First-principles data

rhombohedral IrAuF$_{6}$ [R-3] by DFT (r2SCAN) => maximum atom-resolved spin moment 0.892 μ_B
V2OH2F2 [C2/c], +1.2% shear strain between [010] and [001] by optB88-vdW => maximum atom-resolved spin moment 1.877 μ_B
orthorhombic La$_{3}$FeO$_{6}$ [Cmc2$_{1}$], spins antiparallel between neighbouring (001) planes by WC => maximum atom-resolved spin moment 3.685 μ_B
rhombohedral VIn$_{3}$O$_{6}$ [R3], spins antiparallel between neighbouring (10-10) planes by hybrid DFT (HSE06) => maximum atom-resolved spin moment 1.843 μ_B
orthorhombic KAg$_{2}$MnO$_{3}$ [Pnma] by PBE+U => maximum atom-resolved spin moment 4.080 μ_B
CrBiS$_{4}$, 2D slab by hybrid DFT (HSE06) => maximum atom-resolved spin moment 2.924 μ_B
SnVS4 [P-3m1] by HSE06+D3(BJ) => maximum atom-resolved spin moment 1.116 μ_B
Ba2MnMoO6 [Fm-3m] by DFT (r2SCAN) => maximum atom-resolved spin moment 4.456 μ_B [measured: ordered moment = 3.87 μB (for Mn, 1.5 K, neutron powder diffraction)]
monoclinic MnPdSeS$_{3}$ [Cm], +1.6% [010] uniaxial strain by M06-SX => maximum atom-resolved spin moment 3.772 μ_B
tetragonal TiMn$_{2}$Pt [P4/mmm], up-up-down-down antiferromagnetic order by vdW-DF-cx => maximum atom-resolved spin moment 2.044 μ_B, E − E(FM start) 9.976 meV per Mn atom
trigonal Cd$_{2}$NiO$_{3}$ [P-3m1] by hybrid DFT (HSE06) => maximum atom-resolved spin moment 1.706 μ_B
Cr2Te2BrI [Pmm2], spins alternating (110) planes by DFT (LDA) => maximum atom-resolved spin moment 2.804 μ_B
cubic barium iron tantalate [Fm-3m], parallel spin alignment by DFT (PBEsol) => maximum atom-resolved spin moment 3.985 μ_B
K2MnGeF6 [R-3] by WC => maximum atom-resolved spin moment 4.555 μ_B
rhombohedral Sr$_{3}$NiPtO$_{6}$ [R-3c] by EV93 => maximum atom-resolved spin moment 1.544 μ_B
SrCu3O4 [Cmmm] by DFT (r2SCAN) => maximum atom-resolved spin moment 0.573 μ_B